First-principles data

Formula	Space group	Method	Result	experimental value
CaAg2Al3	P6/mmm	r2SCAN meta-GGA	mean interband ε2 from 800 to 2500 nm 24	-
RbKBeI₄	P2₁/m	r2SCAN+rVV10	field gradient Vzz (Rb) 0.93 ×10²¹ V/m²; field gradient's asymmetry (Rb) 0.73; quadrupole coupling size (Rb) 3.01 MHz; highest NQR line (Rb) 1.63 MHz; field gradient Vzz (K) -0.91 ×10²¹ V/m²; field gradient's asymmetry (K) 0.71	-
stannite-type CuZn₂InS₄	-	r2SCAN meta-GGA	distance to the next valence band 0.00 eV	-
K₅PdO₂I	P4/mmm	r2SCAN+rVV10	distance to the next valence band 0.00 eV	-
BaCuCr₂O₈	P-1	r2SCAN+U	mean spins with what they induce (Cu) 1 μB	-
Y₃Ir₂Sn₃	Cmcm	r2SCAN meta-GGA	absorption of a small sphere in water (400 to 700 nm) 16 μm²/μm³; absorption of a small sphere in water (700 to 1350 nm) 7.1 μm²/μm³	-
K₂CoPt₂S₄	C2/m	r2SCAN meta-GGA	calculated band gap 0.85 eV	-
SrYPt4	F-43m	r2SCAN meta-GGA	mean Bader basin volume (Sr) 16.0 Å³; mean Bader basin volume (Y) 15.2 Å³; mean Bader basin volume (Pt) 21.0 Å³	-
Ca₃Ag₂Au₉	Immm	r2SCAN meta-GGA	plasma frequency 4.16 eV; rms Fermi velocity 7.70 ×10⁵ m/s; resistivity times mean free path 23.4 ×10⁻¹⁶ Ω m²; lowest plasma frequency 3.58 eV; highest plasma frequency 4.95 eV; resistivity times mean free path along best axis 16.3 ×10⁻¹⁶ Ω m²	-
CuCm₄O₇	C2/m	r2SCAN meta-GGA	nearest neighbours (Cu–O) 1.93 Å; nearest neighbours (Cm–O) 2.23 Å	-
Zr₂Co₂Ir	Immm	r2SCAN meta-GGA	electrons per atom (filled shells, Zr 4d) 3.1; band centre from the Fermi level (filled shells, Zr 4d) -2.59 eV; electrons per atom (filled shells, Co 3d) 7.9; band centre from the Fermi level (filled shells, Co 3d) -2.01 eV; electrons per atom (filled shells, Ir 5d) 8.0; band centre from the Fermi level (filled shells, Ir 5d) -3.27 eV	-
PdPtAu4	Amm2	r2SCAN meta-GGA	absorption of a small sphere in water (400 to 700 nm) 21 μm²/μm³; absorption of a small sphere in water (700 to 1350 nm) 4.9 μm²/μm³	-
La4Bi2SbAs	P2/m	r2SCAN+rVV10	sunlight absorbed by an opaque piece 62 %; daylight through a 10 nm film 41 %; width of hyperbolic range 0.00 eV; mean interband ε2 from 800 to 2500 nm 11	-
ordered W₀.₇₅Mo₀.₂₅	R-3m	r2SCAN meta-GGA	colour CIELAB (L*) 80; colour CIELAB (a*) -1; colour CIELAB (b*) 3; colour CIELAB (C*) 3	-
BaBiAs	P21/m	r2SCAN+rVV10	quadrupole coupling size (Bi) 861 MHz; highest NQR line (Bi) 143 MHz; field gradient Vzz (As) 26.3 ×10²¹ V/m²; field gradient's asymmetry (As) 0.47; quadrupole coupling size (As) 198 MHz; highest NQR line (As) 102 MHz	-
La₃MgAg₂	P4/mmm	r2SCAN meta-GGA	shear modulus 18.0 GPa; Young's modulus 47.7 GPa; Poisson ratio 0.33; density 6.27 g/cm³; hydrostatic bulk modulus 45.9 GPa; universal anisotropy index 1.2	-
Au₆Ga₂Ge	C2/m	r2SCAN meta-GGA	field gradient Vzz (Ga) 6.37 ×10²¹ V/m²; field gradient's asymmetry (Ga) 0.17; quadrupole coupling size (Ga) 26.4 MHz; highest NQR line (Ga) 13.2 MHz; field gradient Vzz (Ge) -5.45 ×10²¹ V/m²; field gradient's asymmetry (Ge) 0.53	-
Rh3Zn2Sb	P-3m1	r2SCAN meta-GGA	volume 14.5 Å³/atom	-
Cs₃ScAs₂	Ibam	r2SCAN+rVV10	distance to the next valence band 0.29 eV	-
Zr₄Fe₃Al₁₆	P4/mmm	r2SCAN meta-GGA	bulk modulus 109 GPa	-
Cs₂TlCd₂Br₇	I4/mmm	r2SCAN+rVV10 shifted to the HSE06 gap	onset of direct absorption at 1 per μm 3.27 eV; calculated onset above band gap 0.56 eV; onset of direct absorption at 10 per μm 4.95 eV; direct absorption at 589 nm 0.00 per μm; efficiency of an ideal solar cell 0.5 μm thick by direct absorption 1.9 %	-
Ti₄Co₂Zn₅	P2/m	r2SCAN meta-GGA	electrons per atom (filled shells, Ti 3d) 3.1; band centre from the Fermi level (filled shells, Ti 3d) -1.83 eV; electrons per atom (filled shells, Co 3d) 7.9; band centre from the Fermi level (filled shells, Co 3d) -2.37 eV; electrons per atom (filled shells, Zn 3d) 10; band centre from the Fermi level (filled shells, Zn 3d) -7.33 eV	-
ZnNiAu₂O₆	C2/c	r2SCAN+U	plasma frequency 1.34 eV; rms Fermi velocity 1.39 ×10⁵ m/s; resistivity times mean free path 42.4 ×10⁻¹⁶ Ω m²; lowest plasma frequency 1.09 eV; highest plasma frequency 1.60 eV; resistivity times mean free path along best axis 31.2 ×10⁻¹⁶ Ω m²	-
silver monoxide (AgO)	P4₂/mmc	r2SCAN meta-GGA	states at the Fermi level per eV per atom of its element (Ag 4d) 0.35; states at the Fermi level per eV per atom of its element (O 2p) 0.44	-
Cu₅Zn	Cmmm	r2SCAN meta-GGA	electrons per atom (filled shells, Cu 3d) 9.8; band centre from the Fermi level (filled shells, Cu 3d) -3.15 eV; electrons per atom (filled shells, Zn 3d) 10; band centre from the Fermi level (filled shells, Zn 3d) -7.75 eV	-
Rb2Cd2(SO4)3	P213	r2SCAN shifted to the HSE06 gap	refractive index at long wavelengths 1.61; electronic permittivity 2.59; refractive index at 589 nm 1.62; Abbe number 74; onset of direct absorption at 1 per μm 6.82 eV; calculated onset above band gap 0.83 eV	refractive index 1.59 (powder, at 589 nm, grain immersion)
yttrium thiophosphate (YPS₄)	P-1	r2SCAN+rVV10	bulk over shear modulus 1.84; longitudinal sound speed 3.67 km/s; transverse sound speed 2.06 km/s; mean sound speed 2.29 km/s; Debye temperature 237 K; minimum lattice thermal conductivity 0.53 W/(m K)	-
Ta3Cr8Ga	P3m1	r2SCAN meta-GGA	elastic constant (C11) 378 GPa; elastic constant (C12) 180 GPa; elastic constant (C13) 172 GPa; elastic constant (C33) 389 GPa; elastic constant (C44) 76.5 GPa; elastic constant (C14) 2.6 GPa	-
PtGeAs	Pbca	r2SCAN shifted to the HSE06 gap+SOC	refractive index at long wavelengths 5.17; electronic permittivity 26.8; refractive index at 589 nm 4.45; birefringence at long wavelengths 0.470; birefringence at 589 nm 0.050; onset of direct absorption at 1 per μm 0.80 eV	-
Ti2VAl	Fm-3m	r2SCAN meta-GGA	volume 16.0 Å³/atom	-
Sc6FeGe2	P-62m	r2SCAN meta-GGA	magnetisation 0.063 T; spin polarisation at Fermi level 60 %	-
Ag₂Mg₂AsO₆	C2/m	r2SCAN meta-GGA	shear modulus 38.8 GPa; Young's modulus 101 GPa; Poisson ratio 0.31; density 5.41 g/cm³; hydrostatic bulk modulus 68.1 GPa; universal anisotropy index 11	-